Calculated properties

BiInNi2 (space group Pmn21, no. 31); GGA-PBE; lattice parameter along the a axis 4.078 angstrom; lattice parameter b 6.553 angstrom; unit cell dimension c 5.356 angstrom; crystallographic density D_x 10.24 g/cm^3; mean nearest-neighbour distance 2.638 angstrom; distance from indium to the closest atom in its first coordination shell 2.670 angstrom
AgH8InTl4 (space group Cmmm, no. 65), on the lattice of Cs4AgInH8; WC; average DOS within approximately ±0.4 eV of the Fermi level 0.218 states/eV per atom
pyrite-type Bi2Pt; rev-vdW-DF2; cell volume per atom 27.0 Å³/atom; vs measured: volume = 25.09 Å³/atom (diffraction)
ordered Zr0.5Ti0.5O2 (space group Pmn21, no. 31), -0.5% biaxial strain in the (001) plane; GGA-PBE; lattice parameter along the a axis 3.126 angstrom; lattice parameter b 9.493 angstrom; unit cell dimension c 4.785 angstrom; crystallographic density D_x 4.751 g/cm^3; mean nearest-neighbour distance 2.002 angstrom; distance from titanium to the closest atom in its first coordination shell 1.932 angstrom; vs measured: unstrained Zr0.5Ti0.5O2 (orthorhombic, Pbcn): density = 5.15 g/cm³ (theoretical density from unit cell)